{"compound": "monoclinic Nb6C5", "method": "r²SCAN", "plasma energy ħω_p [eV]": 3.7, "rms Fermi velocity √⟨v_F²⟩ [×10⁶ m/s]": 0.42, "N_↑(E_F) + N_↓(E_F) [per eV per atom]": 0.37, "electron–phonon coupling constant λ": 0.54, "λ_tr": 0.52, "phonon energy ħω where cumulative λ_tr(ω) reaches λ_tr/2 [meV]": 28}
{"compound": "ZrNiBC", "space_group": "No. 129", "method": "r²SCAN", "a-axis plasma energy [eV]": 4.2, "ω_p (E ∥ c) [eV]": 5.6}
{"compound": "SrGaGe", "space_group": "P63/mmc", "method": "r²SCAN", "plasma energy ħω_p [eV]": 2.9, "rms Fermi velocity √⟨v_F²⟩ [×10⁶ m/s]": 0.48, "N_↑(E_F) + N_↓(E_F) [per eV per atom]": 0.34, "electron–phonon coupling constant λ": 0.74, "λ_tr": 0.74, "phonon energy ħω where cumulative λ_tr(ω) reaches λ_tr/2 [meV]": 9.0, "experiment": "SrGaGe (alloy, P6/mmm): electron–phonon coupling constant 0.53 (by McMillan's formula, McMillan formula from Tc and Debye temperature)"}
{"compound": "MnAl2", "space_group": "No. 63", "method": "GGA-PBEsol", "plasma energy of the carriers of each spin [eV]": 2.1, "Fermi-level DOS for each spin direction [per eV per atom]": 0.24, "EPC constant λ (each spin)": 0.46, "electron–phonon transport coupling constant λ_tr for carriers of either spin": 0.42}
{"compound": "Bi2AsTe", "space_group": "No. 166", "method": "PBEsol with spin–orbit coupling", "a-axis plasma energy [eV]": 6.7, "ω_p (E ∥ c) [eV]": 5.4}
{"compound": "Ir5Sn7", "space_group": "No. 107", "method": "PBEsol with spin–orbit coupling", "plasma energy ħω_p [eV]": 2.4, "rms Fermi velocity √⟨v_F²⟩ [×10⁶ m/s]": 0.29, "N_↑(E_F) + N_↓(E_F) [per eV per atom]": 0.52, "electron–phonon coupling constant λ": 0.52, "λ_tr": 0.53, "phonon energy ħω where cumulative λ_tr(ω) reaches λ_tr/2 [meV]": 12}
{"compound": "L12 ScPd3", "method": "r²SCAN", "plasma energy ħω_p [eV]": 4.9, "rms Fermi velocity √⟨v_F²⟩ [×10⁶ m/s]": 0.48, "N_↑(E_F) + N_↓(E_F) [per eV per atom]": 0.62, "electron–phonon coupling constant λ": 0.25, "λ_tr": 0.26, "phonon energy ħω where cumulative λ_tr(ω) reaches λ_tr/2 [meV]": 15}
{"compound": "Zr10Ge7", "space_group": "P-31m", "method": "r²SCAN", "plasma energy ħω_p [eV]": 2.5, "rms Fermi velocity √⟨v_F²⟩ [×10⁶ m/s]": 0.32, "Allen–Dynes logarithmically averaged phonon energy [meV]": 17, "ħω̄_2 [meV]": 19, "EPC constant λ × second moment of the phonon energy ⟨ω²⟩ [meV²]": 120, "phonon energy ħω where cumulative λ(ω) reaches λ/2 [meV]": 17}
{"compound": "Sn2Se3", "space_group": "No. 164", "method": "PBEsol with spin–orbit coupling", "a-axis plasma energy [eV]": 3.4, "ω_p (E ∥ c) [eV]": 3.4}
{"compound": "FeB-type YNi", "method": "r²SCAN", "plasma energy ħω_p [eV]": 3.6, "rms Fermi velocity √⟨v_F²⟩ [×10⁶ m/s]": 0.38, "N_↑(E_F) + N_↓(E_F) [per eV per atom]": 0.69, "electron–phonon coupling constant λ": 0.37, "λ_tr": 0.38, "phonon energy ħω where cumulative λ_tr(ω) reaches λ_tr/2 [meV]": 14}
{"compound": "TaW3", "space_group": "No. 71", "method": "PBEsol with spin–orbit coupling", "a-axis plasma energy [eV]": 6.6, "ħω_p,b [eV]": 6.5, "ω_p (E ∥ c) [eV]": 6.1}
{"compound": "Sc2MgRh4Ga", "space_group": "No. 123", "method": "r²SCAN", "a-axis plasma energy [eV]": 4.5, "ω_p (E ∥ c) [eV]": 4.5}
{"compound": "MgAu2Ga", "space_group": "P63/mmc", "method": "r²SCAN", "plasma energy ħω_p [eV]": 6.5, "rms Fermi velocity √⟨v_F²⟩ [×10⁶ m/s]": 1.19, "N_↑(E_F) + N_↓(E_F) [per eV per atom]": 0.21, "electron–phonon coupling constant λ": 0.32, "λ_tr": 0.33, "phonon energy ħω where cumulative λ_tr(ω) reaches λ_tr/2 [meV]": 8.6}
{"compound": "A15 Zr3Hg", "method": "r²SCAN", "plasma energy ħω_p [eV]": 3.6, "rms Fermi velocity √⟨v_F²⟩ [×10⁶ m/s]": 0.38, "Allen–Dynes logarithmically averaged phonon energy [meV]": 15, "ħω̄_2 [meV]": 16, "EPC constant λ × second moment of the phonon energy ⟨ω²⟩ [meV²]": 87, "phonon energy ħω where cumulative λ(ω) reaches λ/2 [meV]": 16}
{"compound": "YNiGe3", "space_group": "No. 65", "method": "r²SCAN", "a-axis plasma energy [eV]": 4.9, "ħω_p,b [eV]": 2.5, "ω_p (E ∥ c) [eV]": 4.6}
{"compound": "ScRhSi", "space_group": "No. 62", "method": "r²SCAN", "plasma energy ħω_p [eV]": 2.7, "rms Fermi velocity √⟨v_F²⟩ [×10⁶ m/s]": 0.36, "Allen–Dynes logarithmically averaged phonon energy [meV]": 21, "ħω̄_2 [meV]": 26, "EPC constant λ × second moment of the phonon energy ⟨ω²⟩ [meV²]": 190, "phonon energy ħω where cumulative λ(ω) reaches λ/2 [meV]": 21}
{"compound": "Ni3Cu", "space_group": "Pmmm", "method": "GGA-PBEsol", "plasma frequency of the majority-spin carriers [eV]": 4.8, "majority-spin DOS at E_F [per eV per atom]": 0.19, "e–ph coupling parameter λ_maj of majority-spin electrons": 0.058, "λ_tr (majority spin)": 0.059, "minority-spin plasma energy [eV]": 2.9, "N(E_F) for minority spin [per eV per atom]": 1.32}
{"compound": "Ho3Pd4Ge4", "space_group": "No. 71", "method": "r²SCAN", "plasma energy ħω_p [eV]": 3.1, "rms Fermi velocity √⟨v_F²⟩ [×10⁶ m/s]": 0.33, "N_↑(E_F) + N_↓(E_F) [per eV per atom]": 0.60, "electron–phonon coupling constant λ": 0.60, "λ_tr": 0.60, "phonon energy ħω where cumulative λ_tr(ω) reaches λ_tr/2 [meV]": 12}
{"compound": "LaPtSi2", "space_group": "Cmcm", "method": "r²SCAN", "a-axis plasma energy [eV]": 5.1, "ħω_p,b [eV]": 3.4, "ω_p (E ∥ c) [eV]": 5.0}
{"compound": "Tb3SiBr3", "space_group": "No. 214", "method": "r²SCAN", "plasma energy ħω_p [eV]": 1.9, "rms Fermi velocity √⟨v_F²⟩ [×10⁶ m/s]": 0.35, "Allen–Dynes logarithmically averaged phonon energy [meV]": 11, "ħω̄_2 [meV]": 16, "EPC constant λ × second moment of the phonon energy ⟨ω²⟩ [meV²]": 67, "phonon energy ħω where cumulative λ(ω) reaches λ/2 [meV]": 10}
{"compound": "Sr3Ir4Sn4", "space_group": "No. 217", "method": "PBEsol with spin–orbit coupling", "plasma energy ħω_p [eV]": 2.0, "rms Fermi velocity √⟨v_F²⟩ [×10⁶ m/s]": 0.20, "N_↑(E_F) + N_↓(E_F) [per eV per atom]": 0.90, "electron–phonon coupling constant λ": 0.64, "λ_tr": 0.63, "phonon energy ħω where cumulative λ_tr(ω) reaches λ_tr/2 [meV]": 12}
{"compound": "Ti4AlCN2", "space_group": "No. 194", "method": "r²SCAN", "a-axis plasma energy [eV]": 2.3, "ω_p (E ∥ c) [eV]": 1.6}
{"compound": "Fe2Si", "space_group": "P-3m1", "method": "GGA-PBEsol", "plasma energy of the carriers of each spin [eV]": 1.8, "Fermi-level DOS for each spin direction [per eV per atom]": 0.16, "EPC constant λ (each spin)": 0.15, "electron–phonon transport coupling constant λ_tr for carriers of either spin": 0.15}
{"compound": "Ca2Au6Ge3", "space_group": "No. 189", "method": "PBEsol with spin–orbit coupling", "plasma energy ħω_p [eV]": 3.4, "rms Fermi velocity √⟨v_F²⟩ [×10⁶ m/s]": 0.51, "Allen–Dynes logarithmically averaged phonon energy [meV]": 6.7, "ħω̄_2 [meV]": 11, "EPC constant λ × second moment of the phonon energy ⟨ω²⟩ [meV²]": 76, "phonon energy ħω where cumulative λ(ω) reaches λ/2 [meV]": 6.0}
{"compound": "Zr3Rh4", "space_group": "No. 148", "method": "r²SCAN", "plasma energy ħω_p [eV]": 2.6, "rms Fermi velocity √⟨v_F²⟩ [×10⁶ m/s]": 0.26, "Allen–Dynes logarithmically averaged phonon energy [meV]": 7.2, "ħω̄_2 [meV]": 12, "EPC constant λ × second moment of the phonon energy ⟨ω²⟩ [meV²]": 120, "phonon energy ħω where cumulative λ(ω) reaches λ/2 [meV]": 8.5}
{"compound": "ZrOs", "space_group": "Pm-3m", "method": "PBEsol with spin–orbit coupling", "plasma energy ħω_p [eV]": 4.9, "rms Fermi velocity √⟨v_F²⟩ [×10⁶ m/s]": 0.86, "N_↑(E_F) + N_↓(E_F) [per eV per atom]": 0.21, "electron–phonon coupling constant λ": 0.13, "λ_tr": 0.12, "phonon energy ħω where cumulative λ_tr(ω) reaches λ_tr/2 [meV]": 20}
{"compound": "OsB2", "space_group": "No. 194", "method": "r²SCAN", "plasma energy ħω_p [eV]": 3.8, "rms Fermi velocity √⟨v_F²⟩ [×10⁶ m/s]": 0.40, "Allen–Dynes logarithmically averaged phonon energy [meV]": 22, "ħω̄_2 [meV]": 36, "EPC constant λ × second moment of the phonon energy ⟨ω²⟩ [meV²]": 860, "phonon energy ħω where cumulative λ(ω) reaches λ/2 [meV]": 17}
{"compound": "Mo2RhPt", "space_group": "No. 25", "method": "PBEsol with spin–orbit coupling", "a-axis plasma energy [eV]": 6.8, "ħω_p,b [eV]": 5.6, "ω_p (E ∥ c) [eV]": 4.6}
{"compound": "HfRuPtZn", "space_group": "F-43m", "method": "r²SCAN", "plasma energy ħω_p [eV]": 2.5, "rms Fermi velocity √⟨v_F²⟩ [×10⁶ m/s]": 0.69, "N_↑(E_F) + N_↓(E_F) [per eV per atom]": 0.08, "electron–phonon coupling constant λ": 0.05, "λ_tr": 0.05, "phonon energy ħω where cumulative λ_tr(ω) reaches λ_tr/2 [meV]": 15}
{"compound": "LaRhGe2", "space_group": "No. 63", "method": "r²SCAN", "a-axis plasma energy [eV]": 5.1, "ħω_p,b [eV]": 2.6, "ω_p (E ∥ c) [eV]": 5.6}
{"compound": "ThGeSe", "space_group": "No. 139", "method": "PBEsol with spin–orbit coupling", "a-axis plasma energy [eV]": 4.9, "ω_p (E ∥ c) [eV]": 1.3}
{"compound": "TmAgSn", "space_group": "No. 186", "method": "r²SCAN", "plasma energy ħω_p [eV]": 2.1, "rms Fermi velocity √⟨v_F²⟩ [×10⁶ m/s]": 0.56, "N_↑(E_F) + N_↓(E_F) [per eV per atom]": 0.12, "electron–phonon coupling constant λ": 0.09, "λ_tr": 0.10, "phonon energy ħω where cumulative λ_tr(ω) reaches λ_tr/2 [meV]": 11}